Computed values

silver metaborate [Cc, No. 9] was studied in an optimally tuned hybrid (PBE-based, with a spin-orbit correction), where its theoretical E_g^dir − E_g (optimally tuned hybrid) equals 0.06 eV.

Within r2SCAN+rVV10, the sodium tetrachlorogallate (120) surface [P212121, No. 19] is found to have a surface energy γ of 0.19 J m-2.

RuCuGa2 [Cmme] was studied in r²SCAN, where its average volume per atom equals 13.4 Å³/atom.

Within the study of a defect (r2SCAN, against HSE06's band edges), an interstitial Ag atom in Cd4SeS3 [Pmn21, No. 31] is found to have a defect formation energy for a midgap Fermi level, minimized over the allowed atomic chemical potentials of 0.69 eV and a midgap interstitial formation energy E_form relative to the elemental phase of 0.69 eV.

Within r²SCAN, a neutral S vacancy in CdHo4S2 [Cmcm, No. 63] (remark: 4f moments left out) is found to have a change in net magnetic moment per vacancy of 0.00 μ_B.

Within HSE06, cadmium(II) telluride is found to have a theoretical band gap E_g of 1.51 eV. When CdTe (F-43m) is measured, the band gap is 1.5 eV (zinc blende).

Within the study of adsorption in HSE06 (starting from r2SCAN's structures), the SnGeO4 (110) surface [I41md, No. 109] (remark: at this coverage) is found to have a ΔE_H* (HSE06) of -0.20 eV.

Within r²SCAN, NbBa2N3 [C2/c, No. 15] is found to have a shear modulus of 31 GPa and a tensile modulus of 81 GPa.

Within the study of doping limits (r2SCAN, against HSE06's band edges), CdTi2O5 [Cmcm] is found to have an n-type Fermi-level limit below E_C of 0.64 eV and a p-type doping limit relative to the valence band maximum of 2.32 eV.

Within r2SCAN+D4, Bi2SeS2 [R3m, No. 160] is found to have a density ρ of 6.83 g/cm³ and an energy relative to competing phases of 16 meV atom⁻¹.

rhenium triboride [P-6m2, No. 187] was studied in r²SCAN, where its E_f equals -0.32 eV/atom.

Within G0W0 with spin-orbit coupling, BeZn3S4 [I-42m, No. 121] is found to have a theoretical band gap E_g of 4.39 eV.

the Pd5Si2 (111) surface [C2/c, No. 15] was studied in r²SCAN, where its ΔE_H* (r2SCAN) equals -0.41 eV, its ΔE_O* (r2SCAN) equals 0.09 eV and its difference in adsorption energies (H minus O) at the r²SCAN level equals -0.50 eV.

Within r2SCAN+U, a neutral vanadium vacancy in ZnV3O13P3 [P21, No. 4] is found to have a change in net magnetic moment per vacancy of -5 μ_B.

Within r²SCAN, IrSb2 [P21/c, No. 14] is found to have a minimum anti-site pair energy of 4.97 eV.

ZrHfPb2O6 [R3, No. 146] was studied in r²SCAN, where its shear modulus equals 59 GPa and its tensile modulus equals 145 GPa.

ZrCO4 [I41/amd, No. 141] (no spin) was studied in r²SCAN, where its average volume per atom equals 9.4 Å³/atom.

Within r²SCAN, the Ga3Cu7La2 (100) surface [P2/m, No. 10] is found to have a work function φ of 3.79 eV.

Within HSE06+D3, In4Bi2Te9 [P21/m, No. 11] is found to have an average volume per atom of 31.6 Å³/atom.

Within HSE06, CaTaO2N [Pmc21] is found to have a theoretical lowest direct bandgap of 2.67 eV and a theoretical electronic band gap E_g with SOC included of 2.58 eV. In experiments on CaTaO2N (orthorhombic perovskite, Pnma), the band gap is 2.4 eV (powder, diffuse reflectance). In experiments on CaTaO2N (perovskite, Pnma), the optical gap is 2.4 eV (powder, from absorption onset wavelength, diffuse reflectance).

Within r²SCAN, Ta11Cr4 [P42/mnm] is found to have a mean formation energy of a set of vacancies of 2.99 eV.

Within r²SCAN, orthorhombic perovskite barium uranate(IV) is found to have a density ρ of 8.15 g/cm³, an energy relative to competing phases of -31 meV atom⁻¹ and a cohesion energy of 6.62 eV/atom. Experimentally, BaUO3 (perovskite type) has a density of 8.324 g/cm³ (X-ray cell volume).

MgAg2GeS4 [I-4, No. 82] was studied in r²SCAN, where its density ρ equals 4.09 g/cm³, its energy relative to competing phases equals 3 meV atom⁻¹ and its cohesion energy equals 3.55 eV/atom.

In2TeS5 [P1, No. 1] was studied in r2SCAN+rVV10, where its hole polaron level above the VBM equals 0.85 eV and its stabilisation energy of the self-trapped hole relative to the delocalised hole equals 0.342 eV.